At the M06 level, Rb2Ca2AsSb [P4mm] shows a calculated electronic band gap of 2.58 eV.
According to LDA, MnPdNi2 [P4/mmm] has an electronic density of states near the Fermi level (within about 0.2 eV) of 1.256 states/eV per atom, an average vF of 2.295 10⁵ m/s, a DOS spin polarization near EF of 22.05 % and a maximum local spin moment of 3.048 μB.
Measurements on AlZr3 (Pm-3m) find a volume of 21.18 Å³/atom (diffraction). At the HISS+SOC level, hexagonal AlZr₃ [#187] shows a V/N of 22.2 Å^3/atom.
At the PBEsol level, SiSe2O6 [P21/c] shows a harmonic mean of the directional hole effective masses of 3.177 mₑ, an isotropic shear modulus μ (Hill approximation) of 34.12 GPa, an isotropic Young's modulus in the Voigt–Reuss–Hill (VRH) scheme of 82.69 GPa, a highest Γ-point phonon frequency of the simulation cell of 847.5 cm^-1, an isotropic Poisson ratio (VRH) of 0.212 and an isotropic aggregate VP of 4.816 km s⁻¹.
At the PBEsol level, trigonal MgYZnGe₂ [#156] (remark: without LO-TO splitting) shows a highest optical phonon frequency at Γ of 276 cm^-1.
According to PBEsol, monoclinic Ag₂HgPbSTe₃ [#8] has a ΔEf of -0.06 eV per atom.
According to PBEsol, tetragonal PtB [#129] has a ρλ figure of merit for c-axis transport of 13.30 10⁻¹⁶ Ω m².
At the WC level, orthorhombic MoZn₃ [#25] shows an electronic density of states near the Fermi level (within about 0.2 eV) of 0.383 states/eV per atom and an average vF of 4.301 10⁵ m/s.
At the B1WC level, B4N3P [Cm] shows a calculated smallest direct gap of 1.968 eV.
At the rVV10 level, SnGeTe3 [P-31m] shows a V/N of 33.0 Å^3/atom.
At the PBEsol level, cubic TiNiCuIn [#216] shows an electronic density of states near the Fermi level (within about 0.2 eV) of 0.511 states/eV per atom and an average vF of 3.174 10⁵ m/s.
At the r²SCAN level, tetragonal K₃Cd₂Cl₇ [#139] (same cell size and shape as Rb₃Cd₂Cl₇) shows a calculated smallest direct gap of 3.560 eV.
According to PBEsol, triclinic In₅SnSb₃Te [#1] (under uniaxial strain of -3.6% in the [010] direction, other dimensions fixed) (remark: without LO-TO splitting) has a highest optical phonon frequency at Γ of 196 cm^-1.
At the r²SCAN level, Hf2N2S [I4/mmm] shows a highest Γ-point phonon frequency of the simulation cell of 800.5 cm^-1.
According to r²SCAN+rVV10, Sn2Ge2Se3Te [Pm] (+4.5% uniaxial strain along [010]) has a V/N of 27.2 Å^3/atom.
According to evGW0@PBEsol, cubic BeZn₃S₄ [#215] has a calculated electronic band gap of 4.15 eV.
Experiment gives In2O3 (Pbcn) a = 7.929, b = 5.482, c = 5.59 Å (powder, on the paper's own axes). Experiment gives unstrained In2O3 (D5_3, Ia-3) a density of 7.179 g/cm³. At the r²SCAN level, Rh2O3(II)-type In₂O₃ ((001)-plane biaxial strain: +1.5%) shows a lattice constant a of 8.094 angstrom, a b of 5.599 angstrom, a length of lattice vector c of 5.538 angstrom, a D_calc of 7.348 g/cm³, an average nearest-neighbor distance of 2.149 angstrom and a minimum first-shell distance around O of 2.135 angstrom.
At the SevenNet-l3i5 (machine-learned potential) level, MnCo4Tl2In [Pmmm] (remark: doubtful: it relaxed to a cell whose proportions differ from the given one's by over 8%) shows an isotropic shear modulus μ (Hill approximation) of 17.55 GPa, an isotropic Young's modulus in the Voigt–Reuss–Hill (VRH) scheme of 49.66 GPa, an isotropic Poisson ratio (VRH) of 0.414, an isotropic aggregate VP of 3.344 km s⁻¹, a transverse acoustic velocity vT in polycrystalline form of 1.278 km s⁻¹ and a ΘD (elastic) of 172.3 K.
According to r²SCAN+D3(BJ), triclinic BiSb₃Nb₄O₁₆ [#1] has an average high-frequency dielectric constant of 5.354 and a mean long-wavelength refractive index of 2.314.
At the PBEsol level, NaFeO6Cl [P312] shows a ΔEf of -0.56 eV per atom.
According to sX-LDA, trigonal Cd₃Se₂Te [#156] has a V/N of 29.8 Å^3/atom.
At the r²SCAN0 level, monoclinic SnGeSi₆ [#8] shows a ΔE_mix vs. C2/m SnSi₃ and C2/m GeSi₃ of 0.061 meV per atom.
At the r²SCAN+D3(BJ) level, cubic Cs₂SrOsO₆ [#225] (same cell size and shape as Rb₂SrOsO₆) shows a lowest ω_opt(Γ) (< 0 if imaginary) of 96.99 cm^-1, an average high-frequency dielectric constant of 4.298, a mean long-wavelength refractive index of 2.073 and a linear birefringence (e-ray index minus o-ray index) of 0.000.
According to PBEsol, tetragonal CuMg₂AlS₄ [#121] has a static relative permittivity of 7.7.